| Compound | Symmetry | System | Method | Remark | Result | experiment |
|---|---|---|---|---|---|---|
| Cd2HgSTe2 | Imm2 | - | PBE0@PBE | - | calculated band gap 1.46 eV | - |
| H$_{4}$SnN$_{2}$F$_{2}$ | C2/m | neutral fluorine-site vacancy, 36 atoms/cell | rev-vdW-DF2 | - | mean outward NN displacement Δr around the defect -0.003 Å; maximum change in position of a host atom 0.304 Å | - |
| η2-AlCu | C2/m | (100) surface, 6.0 Å film | WC | - | electron work function 4.13 eV | - |
| Zr$_{3}$SnS$_{8}$ | P$\bar{3}$m1 | - | PBE+D3(BJ) | - | density of states N(E) averaged over approximately E$_{F}$ ± 0.4 eV 0.109 states/eV per atom | - |
| AlGaS$_{3}$ | R3c | - | PBE+D3(BJ) | - | atomic volume 17.5 Å³/atom | - |
| (100)-oriented ZrTiSn$_{2}$ surface | Pmn2$_{1}$ | 8.5 Å slab | PET-MAD-S 1.6 (machine-learned potential) | - | surface energy 1.24 J/m² | - |
| chromium silicon telluride | - | neutral silicon antisite on the chromium site in a sheet, 30 atoms/cell | revPBE | - | electron work function 4.44 eV | - |
| InSn | Pm-3m | Zn substituting for In, 1 in 16 | PBEsol | - | unit cell dimension a 3.723 Å; average distance from the dopant site to its 8 nearest neighbors 2.989 Å; relative change in mean atomic volume -0.898 % | - |
| (10$\bar{1}$0)-oriented Al$_{6}$SbP$_{2}$As$_{3}$ surface | P31m | 18.1 Å slab | PBEsol | - | surface energy 0.79 J/m² | - |
| Mg2Zn2S3Se | P3m1 | (11-20) surface, 3.9 Å film | optB88-vdW | - | ionisation energy 6.44 eV | - |
| Hf$_{2}$CN | P$\bar{3}$m1 | - | PET-MAD-S 1.6 (machine-learned potential) | - | E$_{form}$ -1.42 eV atom⁻¹ | - |
| LiAg2Cd | Fm-3m | (110) surface, 11.7 Å film | PBE | - | electron work function 4.01 eV | - |
| CoPdNi | P3m1 | - | r2SCAN | - | density of states N(E) averaged over approximately E$_{F}$ ± 0.2 eV 1.006 states/eV per atom; average electron speed at the Fermi level 3.523 10⁵ m/s; spin polarization near the Fermi level -71.57 %; maximum spin magnetic moment on a single atom 2.095 Bohr magnetons | - |
| (11$\bar{2}$0)-oriented B$_{2}$AsSb surface | R3m | 8.9 Å slab | HSE06 | - | ionisation energy 5.27 eV | - |
| (0001)-oriented dhcp cobalt surface | - | 13.9 Å slab | PBEsol | - | density of states N(E) averaged over approximately E$_{F}$ ± 0.2 eV 0.971 states/eV per atom; spin polarization near the Fermi level -67.95 %; maximum spin magnetic moment on a single atom 1.786 Bohr magnetons | - |
| AgAlSSe | Cc | - | LDA | - | orientationally averaged effective hole mass (harmonic average) 0.458 m₀ | - |
| Cu$_{2}$CdO$_{4}$ | I4$_{1}$/amd | neutral cadmium-site vacancy, 28 atoms/cell | LDA | - | cell spin magnetic moment 1.999 Bohr magnetons; maximum spin magnetic moment on a single atom 0.248 Bohr magnetons | - |
| alpha-germanium selenide | - | isolated sheet, 2-layer slab | PBEsol | - | electron affinity χ 3.62 eV | GeSe (Pnma): electron affinity = 4.27 eV (ionisation energy less the band gap) |
| Ba | Im-3m | - | optB88-vdW | - | density of states N(E) averaged over approximately E$_{F}$ ± 0.4 eV 1.037 states/eV per atom | - |
| AuInTe$_{2}$ | R3m | - | PET-OMat-S (machine-learned potential) | - | atomic volume 34.9 Å³/atom | - |
| (10$\bar{1}$0)-oriented cinnabar-type mercury selenide surface | - | 6.1 Å slab | PBE | - | electron affinity χ 4.44 eV | - |
| (110)-oriented B1 hafnium carbide surface | - | 9.9 Å slab | PBE | - | nearest-neighbor distance averaged over all atoms 2.227 Å; film thickness measured between the outermost atomic centers 8.058 Å; minimum nearest-neighbour distance 2.172 Å | - |
| Hf$_{2}$ZrTiN$_{4}$ | Pmmm | carbon atom occupying a nitrogen lattice site (next to 4 Hf and 2 Ti), 6.25% C doping | PBEsol | - | density of states N(E) averaged over approximately E$_{F}$ ± 0.4 eV 0.329 states/eV per atom | - |
| (001)-oriented Pd$_{2}$SiGe surface | P2$_{1}$ | 21.4 Å slab | r2SCAN | doubtful: it includes the strain energy of another functional's geometry | surface energy 0.83 J/m² | - |